DFT results

crystal  symmetry  case  method  remark  result  lab value
Sr3NiH2O3  P4/mmm  -  DFT (r2SCAN)  -  maximum local moment m_max 1.12 μ_B; μ_0M_s 0.00 T; lowest energy among non-FM spin configurations, referenced to FM -266 meV per magnetic atom  -
CS3Cl4  #2  -  r²SCAN+D4  -  mass per unit volume 1.81 g/cc; energy relative to competing phases 185 meV per atom  -
ScTeI  P3m1  -  r²SCAN+rVV10  -  mass per unit volume 4.98 g/cc; energy relative to competing phases 26 meV per atom; cohesive energy of the solid 4.14 eV atom⁻¹  -
Ca3BN3  P4/mmm  -  derived from the RPA on formation and cohesion (on PBEsol's orbitals)  -  RPA formation energy per N atom -2.65 eV  -
Rb2Bi2(SeO3)3F2  #8  -  DFT (r2SCAN)  -  incompressibility 40 GPa  -
LiB2O3  #2  -  DFT (r2SCAN)  -  magnetization M 0.00 μB/atom  -
Co2VO4  #160  -  a learned potential, which relaxed it where DFT didn't  -  MLIP equilibrium volume V0 10.38 Å³/atom; ML-potential formation energy at its own relaxed geometry -1.781 eV atom⁻¹; energy above the hull after geometry optimization with a machine-learning force field alone 53 meV per atom  -
MnAsO4  #15  -  r²SCAN+U  -  atomic volume 11.8 Å³/atom  MnAsO4 (P21/c): volume = 11.89 Å³/atom (293 K, diffraction)
LaHCl2  #194  -  r²SCAN+rVV10  -  magnetization M 0.00 μB/atom  -
Zr3W2Ir3  #193  -  DFT (PBE)  -  formation enthalpy -0.54 eV atom⁻¹  -
RbAu3Se2  #164  -  r²SCAN+rVV10  -  theoretical band-gap energy 1.54 eV  -
RuBeSi  I4mm  -  DFT (PBE)  -  modulus of rigidity (G) 167 GPa; Young's modulus 398 GPa  -
TaRe2B6  #166  -  DFT (r2SCAN)  -  incompressibility 329 GPa  -
CsK2FeH6  I4/mmm  -  DFT (r2SCAN)  -  mass per unit volume 2.97 g/cc; energy relative to competing phases 33 meV per atom; cohesive energy of the solid 2.28 eV atom⁻¹  -
ScTiVH7  #63  -  DFT (r2SCAN)  -  mass per unit volume 3.64 g/cc; cohesive energy of the solid 3.41 eV atom⁻¹; electronic density of states at the Fermi level N(EF) 0.244 per eV per atom  -
BaSr2Bi2  #164  -  hybrid DFT (HSE06)  -  theoretical smallest direct gap 1.34 eV  -
NaLiZnO2  #156  -  AFQMC on cohesion (against r²SCAN)  -  ΔE_coh (AFQMC − DFT) 0.03 eV atom⁻¹  -
triclinic TlSbS2  -  -  DFT (r2SCAN)  -  atomic volume 27.9 Å³/atom  volume = 26.66 Å³/atom (diffraction)
Rb2PbO3  #36  -  hybrid DFT (HSE06)  -  theoretical band-gap energy 2.80 eV  -
Cr3GeN  #26  -  DFT (r2SCAN)  -  formation enthalpy -0.29 eV atom⁻¹  -
KAlSeS  #24  -  DFT (PBE)  -  theoretical band-gap energy 3.06 eV  -
RbNiO2  #33  -  r²SCAN+U  -  mass per unit volume 4.51 g/cc; energy relative to competing phases 63 meV per atom  -
BiMgO2Br  #99  -  r²SCAN+rVV10  -  mass per unit volume 6.06 g/cc; energy relative to competing phases 78 meV per atom  -
LiPbLuO4  Cc  -  DFT (r2SCAN)  -  incompressibility 106 GPa  -
K2CoO2  #62  -  DFT (r2SCAN)  -  atomic volume 18.2 Å³/atom  -
CrWO4  #65  -  r²SCAN+U fit to orders  -  spin-wave stiffness constant from a fit to the energies of magnetic configurations 93 meV Å²  -
RuSi4P4  #1  -  the Wannier-Mott model (on r²SCAN's masses and permittivity)  -  theoretical binding energy of the exciton associated with the optical gap 0.01 eV  -
V2WO8  Cm  -  hybrid DFT (HSE06)  -  theoretical smallest direct gap 2.95 eV  -
CaPd4Cd3  #139  -  DFT (r2SCAN)  -  mass per unit volume 9.42 g/cc; electronic density of states at the Fermi level N(EF) 0.38 per eV per atom  -
CoO  R-3m  -  r²SCAN+U  the magnetic order is undecided  maximum local moment m_max 2.44 μ_B; μ_0M_s 1.30 T; magnitude of the spin polarization at the Fermi level 70 %; lowest energy among non-FM spin configurations, referenced to FM -10 meV per magnetic atom  CoO (NaCl type, Fm-3m): ordered moment = 3.8 μB (for Co, extrapolated to 0 K)
Li2Ti2NbF15  #87  -  r²SCAN+rVV10  -  magnetization M 0.00 μB/atom  -
SrAlO(BO3)  #19  compare: mixture  PBE against the same mixture  -  energy above the competing phase assemblage with the Perdew-Burke-Ernzerhof functional 17 meV per atom  -